formula & space group & system & expt. & theory & remark & result \\
\hline
FeIr₅ & #65 & - & - & PBEsol & - & transverse wave speed c_T in a polycrystalline solid 3.198 km s⁻¹; Debye temperature derived from elastic moduli 442.0 K \\
Sc₂O₂S & #164 & - & - & r2SCAN & - & electron effective mass m* 0.80 m_e \\
Cd₂SnS₂Te & #156 & at the lattice parameters of Cd₂ZnS₂Te & - & PET-OMAD-S (machine-learned potential) & - & lowest optical phonon frequency at Γ (imaginary shown as negative) -44.20 1/cm \\
Ge₂BiGaTe₅ & #8 & at the lattice parameters of Ge₂BiSbTe₅ & - & r2SCAN & without LO-TO splitting & highest-frequency Γ mode without LO–TO splitting 204 1/cm \\
CaInVF₆ & #149 & - & - & r2SCANh & - & largest local spin magnetic moment μ_spin 1.658 μ_B \\
alpha-Pt₂Si & - & +2% axial strain along [001] at fixed cross-section & Pt2Si (I4/mmm): resistivity = 35.2 μΩ cm (film, 295 K, four-point probe) & r2SCAN & - & ρ(300 K) 4.4 micro-ohm cm \\
Mo2CoB2 & Immm & -0.5% biaxial strain in the (001) plane & - & PBEsol & - & theoretical bandgap energy 0.00 eV \\
KTaF₆ & #148 & - & - & PBEsol & doubtful & electron effective mass m* 7.39 m_e \\